Simulation summary

Within rVV10, α′-gallium(III) sulfide (Cc) is found to have a cell parameter a of 11.249 angstrom, a cell parameter along the b axis of 6.478 angstrom, a lattice parameter c of 7.137 angstrom and an angle β between lattice vectors a and c of 121.06 degrees. Experimentally, it has a = 11.121, b = 6.409, c = 7.012 Å (powder, synchrotron X-ray diffraction, on the paper's own axes).

tugarinovite (molybdenum dioxide) was studied in BLYP, where its cell parameter a equals 5.640 angstrom, its cell parameter along the b axis equals 4.935 angstrom, its lattice parameter c equals 5.725 angstrom and its angle β between lattice vectors a and c equals 119.96 degrees. In experiments on MoO2 (P21/c), a = 4.86, c = 2.79 Å (distorted rutile, rutile-type subcell of distorted structure, on the paper's own axes).